DFT results

In2NAs (P-4m2) / r2SCAN+D3(BJ) / calculated band gap 0.00 eV
α-quartz SiO2 (P3121), +2.25% biaxial strain in the (0001) plane, other dimensions held / HSE06@PBE / calculated band gap 7.54 eV [expt.: unstrained SiO2 (P3221): optical gap = 9.65 eV (low-loss EELS onset)]
Mo₂SSe₂Te (#156), (0001) biaxial strain, ε = +0.75% / PBEsol / calculated band gap 0.29 eV
TiZr₂O₆ (#21) / r2SCAN / calculated band gap 4.71 eV
ordered AlAs₀.₅Sb₀.₅ (#160), shear strain of +3.6% between the [0001] and [1-100] directions / SCAN / calculated band gap 0.79 eV
ordered Hf₀.₅Ti₁.₅N (#38), [010] axis strained uniaxially by -0.5% / PBEsol / calculated band gap 0.00 eV
wurtzite AlP (P63mc) / PBE / calculated band gap 1.96 eV [expt.: AlP (F-43m): band gap = 2.43 eV]
AuCrO₂ (#166) / PBEsol (remark: not the ground state) / calculated band gap 0.48 eV
ordered PbS₀.₅Se₀.₅ (#12) / r2SCANh / calculated band gap 1.09 eV [expt.: PbS0.5Se0.5 (alloy, Fm-3m): band gap = 0.33 eV (300 K)]
K2Pb2PSb (P3m1), on the lattice of K2Sn2PSb / PW91 / calculated band gap 0.00 eV
Ti₂NbMoSi₄ (#25) / vdW-DF-cx / calculated band gap 0.00 eV
Mg₂CdCaO₄ (#8) / HSE06@PBE / calculated band gap 3.26 eV
SrZnRuO₄ (#107) / HSE06 / calculated band gap 0.00 eV
Si / GW (G0W0@LDA) / calculated band gap 1.18 eV [expt.: band gap = 1.1 eV (bulk)]
berndtite (SnS₂) (#164) / HSE06@PBE / calculated band gap 2.02 eV [expt.: band gap = 2.21 eV (single crystal, grown by chemical vapor transport)]
BaZnF4 (R-3m) / PBEsol / calculated band gap 3.73 eV
ordered WS₁.₅Se₀.₅, two-dimensional crystal, +1% in-plane uniaxial strain perpendicular to the shortest lattice vector / PBE / calculated band gap 1.81 eV
CdI2-type MgCl₂, (0001) biaxial strain, ε∥ = +1.5%, ε⊥ = 0 / LDA / calculated band gap 5.15 eV [expt.: unstrained MgCl2 (R-3m): band gap = 9.2 eV]
SrSnTi₂O₆ (#38) / PBE / calculated band gap 1.90 eV
Cs₂NaBiCl₆ (#123), at 8 GPa / HSE06@PBE / calculated band gap 2.53 eV [expt.: Cs2NaBiCl6 (Fm-3m) at ambient pressure: optical gap = 3.42 eV (UV-vis absorption)]
delafossite CuInO2 (R-3m), +1.5% biaxial strain in the (11-20) plane / HSEsol / calculated band gap 1.50 eV
ordered Si₀.₅Sn₀.₅ (#186) / vdW-DF-cx / calculated band gap 0.15 eV
CrB-type ZrAl / LDA / calculated band gap 0.00 eV [expt.: band gap = 0 eV (metallic, no gap)]
RuNi₃Ge₄ (#6), +3.6% axial strain along [001] at fixed cross-section / PBEsol / calculated band gap 0.00 eV
In₆AlAs₇ (#119) / revPBE+D3(BJ) (remark: doubtful: the gap is so narrow that the bands may be crossed or inverted) / calculated band gap 0.13 eV
Ag₂Cu₂SeTe (#99), fixed Na₂Cu₂SeTe cell / HSE06 / calculated band gap 0.00 eV
HfZrO4 (P21) / RPBE / calculated band gap 3.83 eV
ZnAl₆SiN₈ (#6), (010) biaxial strain, ε∥ = +1.5%, ε⊥ = 0 / PBE / calculated band gap 3.18 eV
α-cristobalite-like CO₂, at 4 GPa / GW (G0W0@PBE) / calculated band gap 9.65 eV
ordered GeSe₀.₅Te₀.₅ (#166) / HSE06@PBE / calculated band gap 0.61 eV
HfPdSi (#62) / AM05 / calculated band gap 0.00 eV
ordered W₀.₅Mo₀.₅O₃ (#74) / PBE0@PBE / calculated band gap 2.40 eV